Formula & Space group & Case & Method & Remark & Result & experiment \\
\hline
LaCoO3 & P4/mbm & - & r2SCAN & - & volume 11 A^3/atom & LaCoO3 (Pm-3m): volume 11.15 Å³/atom (diffraction) \\
ordered Sr2Zn0.5Cd0.5Si2OS6 & P-4 & - & r²SCAN+rVV10 & - & E_f -1.8 eV atom⁻¹ & - \\
Rb2ZnSnTe4 & I-42m & -1.5% strain along [001], no Poisson relaxation & PBEsol & - & electron effective mass m* 0.28 m_e & - \\
Au5FCl4 & I4/mmm & - & PBEsol+D3(BJ) & doubtful & harmonic mean of the directional hole effective masses 1.845 m_e & - \\
LuInO3 & R3c & cell parameters taken from LuBiO3 & r2SCAN & - & harmonic mean of the directional hole effective masses 0.779 m_e; arithmetic mean of the Voigt and Reuss shear moduli 49.13 GPa; Young's modulus (Voigt–Reuss–Hill average) 121.1 GPa; elastic tensor component C11 158.1 GPa; elastic tensor component C12 55.49 GPa; elastic tensor component C13 28.93 GPa & - \\
ordered Zr0.2Ti0.8Se2 & P-3m1 & - & LDA & - & DOS near E_F (about ±0.4 eV) 0.391 states/eV per atom & - \\
MgHg6S7 & R3m & - & TM & doubtful: it includes the strain energy of another functional's geometry & E_f -0.3 eV atom⁻¹ & - \\
Mo3VSe4Te4 & Pm & - & rMS-RPBEl & doubtful: it includes the strain energy of another functional's geometry & E_f -0.4 eV atom⁻¹ & - \\
Au2CdSiS2Se2 & C2 & - & HSE06 & - & volume 24 A^3/atom & - \\
WMo2TiSe8 & P3m1 & uniaxial strain ε = +2.4% along [11-20] & r²SCAN+D3(BJ) & - & unit-cell edge length a 3.344 Å; c-axis lattice parameter 25.78 Å; ρ_calc 6.918 g/cm^3; average nearest-neighbour interatomic distance 2.527 Å; distance from molybdenum to the closest atom in its first coordination shell 2.525 Å; longest Mo–X distance (X = first-shell neighbor) 2.547 Å & - \\
Nb2CoAl4 & Cm & spins alternating (010) planes & HSEsol & - & DOS near E_F (about ±0.4 eV) 0.246 states/eV per atom; maximum spin magnetic moment on a single atom 1.812 μB & - \\
Cr3Se4 & R-3 & - & rSCAN & doubtful: it includes the strain energy of another functional's geometry & E_f -0.4 eV atom⁻¹ & - \\
Sr2Bi2O2Se3 & C2/m & -3% biaxial strain in the (001) plane & HSE06 & - & calculated band gap 1.6 eV & - \\
CeAu2Si2 & I4/mmm & - & MS2 & - & DOS near E_F (about ±0.2 eV) 0.967 states/eV per atom; spin polarization near E_F 73.53 %; maximum spin magnetic moment on a single atom 0.867 μB & ordered moment 1.29 μB (for Ce, neutron diffraction) \\
ordered ScTa0.5Nb0.5O4 & Pnc2 & +2.4% (001) biaxial strain, out-of-plane dimension fixed & PBEsol & - & calculated E_g^dir 2.917 eV & - \\
ordered P4Se0.5S2.5 & C2/m & - & rev-vdW-DF2 & - & DOS near E_F (about ±0.4 eV) 0.152 states/eV per atom & - \\
La4PdO7 & C2/m & -1% uniaxial strain along [001] & r2SCAN & - & volume 15 A^3/atom & unstrained La4PdO7 (C2/m): volume 15.51 Å³/atom (diffraction) \\
Cu2GaMnSe4 & C2 & - & PBEsol+DMFT & - & largest long-lived d-shell local moment in the paramagnetic state 4.211 μB; largest instantaneous d-shell magnetic moment 4.291 μB & - \\
ordered Nb3Al0.5Ga0.5 & Pm-3 & - & mBEEF & - & DOS near E_F (about ±0.2 eV) 1.335 states/eV per atom & - \\
Ti4B2SnPb & P2/m & - & PBEsol & - & Debye temperature from elastic constants 425.1 K & - \\
ordered NbPtSe2.5Te1.5 & P3m1 & - & optB88-vdW & doubtful: it includes the strain energy of another functional's geometry & E_f -0.4 eV atom⁻¹ & - \\
MgZn5S4Se2 & P3m1 & at 1 GPa & HSE06 & - & volume 21 A^3/atom & - \\
NbW5Mo & Fmm2 & (010) biaxial strain, ε = -1% & PBEsol & - & DOS near E_F (about ±0.2 eV) 0.423 states/eV per atom; elastic strain energy 5.368 meV atom⁻¹; ⟨σ_∥⟩ (tension positive) -5.492 GPa & - \\
ZnCN2 & P6_3/mmc & - & r2SCAN & - & volume 11 A^3/atom & ZnCN2 (I-42d): volume 13.16 Å³/atom (293 K, diffraction) \\